First-principles data

Crystal  Symmetry  System  Theory  Remark  ω_max(Γ) [cm⁻¹]  measured
wurtzite gallium phosphide  P63mc  (10-10) plane strained biaxially by -1%  GFN1-xTB (tight binding)  without LO-TO splitting  325  unstrained GaP (F-43m): highest zone-centre phonon = 364.8 cm⁻¹ (far-infrared ellipsometry)
Y2ScAlO6  P-6m2  -  DFT-PBEsol  without LO-TO splitting  823  -
chalcopyrite zinc tin antimonide  -  at 4 GPa  optB88-vdW  without LO-TO splitting  224  -
CrCl3  -  sheet, -1.5% biaxial strain in its plane  SevenNet-l3i5 (machine-learned potential)  without LO-TO splitting  383  -
ordered K0.5Rb0.5O4I  R-3m  -  MACE-MPA-0 (machine-learned potential)  without LO-TO splitting  809  -
titanium aluminide  P-6m2  -  PET-OMat-S (machine-learned potential)  without LO-TO splitting  352  -
TaSe2  -  sheet  DFT-PBEsol  without LO-TO splitting  260  -
SnGe  F-43m  -  GFN1-xTB (tight binding)  without LO-TO splitting  229  -
molybdenum diselenide  -  isolated sheet, uniaxial strain of +1.2% in the sheet plane, transverse to the shortest primitive vector  Stillinger-Weber (force field)  without LO-TO splitting  404  -
molybdenum disulfide  -  isolated sheet, +3% uniaxial strain along the shortest lattice vector, other dimensions fixed  DFT-r2SCAN  without LO-TO splitting  461  -
HgCd2SeTe2  I-4m2  -  PBEsol+D3(BJ)  without LO-TO splitting  189  -
LiAuSe  P63/mmc  -  PET-MAD-S 1.6 (machine-learned potential)  without LO-TO splitting  235  -
marcasite ruthenium diphosphide  -  uniaxial strain ∥ [100]: +3%  MACE-MPA-0+D3(BJ) (machine-learned potential)  without LO-TO splitting  430  -
ordered Cu3Ta0.5Nb0.5Te4  P-42m  -  DFT-PBEsol  without LO-TO splitting  264  -
1T-hafnium diselenide  P-3m1  -  DFT (LDA)  without LO-TO splitting  220  -
Al2NP  P3m1  -  DFT-PBE  without LO-TO splitting  622  -
Ga3Al3As5Sb  P3m1  (0001) plane strained biaxially by +2%  DFT-PBEsol  without LO-TO splitting  363  -
Ir2Co3Ni  C2/m  -  SevenNet-0 (machine-learned potential)  without LO-TO splitting  269  -
cubic tungsten trioxide  -  uniaxial strain ∥ [110]: -1.5%  DFT-PBEsol  without LO-TO splitting  590  -
ilmenite-type ZnSnO3  R-3  +3% biaxial strain in the (0001) plane, other dimensions held  PET-OMat-S (machine-learned potential)  without LO-TO splitting  538  -
ordered MgS0.5Te0.5  P-4m2  -  PW91  without LO-TO splitting  298  -
arsenic trisulfide  R-3m  -  PBE+D3(BJ)  without LO-TO splitting  342  -
indium monotelluride  -  isolated sheet, lattice parameters set to InSe values  DFT-PBE  without LO-TO splitting  212  -
Sr3HfSn2O9  P4/mmm  -  SevenNet-0 (machine-learned potential)  without LO-TO splitting  746  -